Calculated properties

PBEsol run on AgCu5 [P4/mmm], uniaxially strained by +1.5% along [110] finished: volume per atom = 12.3 Å³/atom
PBEsol run on Cu2GeS3 (copper germanium sulfide) [Imm2] finished: volume per atom = 18.0 Å³/atom
SevenNet-l3i5 (machine-learned potential) run on Ba2IrZnN [P4/mmm] finished: volume per atom = 25.3 Å³/atom
SevenNet-0 (machine-learned potential) run on SrAg2Se2 [I4/mmm] finished: volume per atom = 23.9 Å³/atom
PBEsol run on B3P2Sb [Imm2] finished: volume per atom = 13.4 Å³/atom
r2SCAN run on orthorhombic copper germanium selenide [Imm2], biaxially strained by -0.5% in the (001) plane finished: volume per atom = 21.5 Å³/atom; vs experiment: unstrained Cu2GeSe3 (Cc): volume 21.48 Å³/atom (293 K, diffraction)
HSE06 run on Cd2AsAt [I-42d] finished: volume per atom = 35.5 Å³/atom
PBEsol run on YNiSb [F-43m] finished: volume per atom = 20.6 Å³/atom; vs experiment: volume 20.96 Å³/atom (diffraction)
r2SCAN run on Ca2SSe [P-4m2] finished: volume per atom = 33.2 Å³/atom
EAM (force field) run on Ti2W [I4/mmm], biaxially strained by -1.5% in the (001) plane (remark: doubtful: it relaxed to a cell whose proportions differ from the given one's by over 8%) finished: volume per atom = 17.0 Å³/atom
SevenNet-l3i5 (machine-learned potential) run on rhombohedral BTO [R3m] finished: volume per atom = 13.6 Å³/atom; vs experiment: volume 12.84 Å³/atom (diffraction)
r²SCANh run on CaCu2SiTe4 [I-42m] finished: volume per atom = 29.4 Å³/atom
HSE06 run on RbCs5P2 [P3m1] finished: volume per atom = 45.9 Å³/atom
rev-vdW-DF2 run on r-BS [R-3m] finished: volume per atom = 13.7 Å³/atom
r2SCAN run on LaHf2In3 [P4/mmm] finished: volume per atom = 24.5 Å³/atom
r²SCAN+rVV10 run on Sn4S2Se5Te [P3m1] finished: volume per atom = 26.2 Å³/atom
r²SCAN+D3(BJ) run on BeS (beryllium sulphide) [P-3m1] finished: volume per atom = 15.6 Å³/atom
LDA run on Mg5SSeTe3 [R3m], uniaxially strained by +0.8% along [0001] finished: volume per atom = 29.4 Å³/atom
PBEsol run on CsZnAs [P4/nmm] finished: volume per atom = 27.2 Å³/atom
Stillinger-Weber (force field) run on 4H-zinc sulphide, external pressure of 5 GPa finished: volume per atom = 18.9 Å³/atom; vs experiment: ZnS (4-layer polytype, P63mc) at ambient pressure: volume 19.81 Å³/atom (diffraction)
r²SCAN+rVV10 run on SrPbO3 (strontium plumbate) [C2/m] finished: volume per atom = 16.3 Å³/atom; vs experiment: SrPbO3 (Pnma): volume 14.54 Å³/atom (diffraction)
r²SCAN+D3(BJ) run on RhCuTe4 [P2/m] finished: volume per atom = 24.7 Å³/atom
PBEsol run on Sc4In2GaN7 [R3m] finished: volume per atom = 11.3 Å³/atom
LDA run on cubic SrF2 [Fm-3m] finished: volume per atom = 15.1 Å³/atom; vs experiment: volume 16.26 Å³/atom (diffraction)
r²SCAN+SOC run on In2Al5Sb4As3 [R3m] finished: volume per atom = 28.1 Å³/atom
PBEsol run on FeGaSi [F-43m] finished: volume per atom = 13.7 Å³/atom
MACE-MPA-0 (machine-learned potential) run on NaPbSb [F-43m] finished: volume per atom = 34.6 Å³/atom
SevenNet-l3i5 (machine-learned potential) run on WRu3Si2 [P4/mmm] finished: volume per atom = 13.6 Å³/atom
SevenNet-l3i5 (machine-learned potential) run on SrNiAuCd [R3m], biaxially strained by +1.5% in the (11-20) plane finished: volume per atom = 24.4 Å³/atom
WC run on NbPtAl2 [P4/mmm], +1.5% uniaxial strain along [001] finished: volume per atom = 15.4 Å³/atom
EAM (force field) run on Pt3CuAl2 [P3m1] (remark: doubtful: it relaxed to a cell whose proportions differ from the given one's by over 8%) finished: volume per atom = 14.6 Å³/atom
MACE-MPA-0 (machine-learned potential) run on Zr2NbCo2 [Immm], +3.6% biaxial strain in the (001) plane finished: volume per atom = 17.5 Å³/atom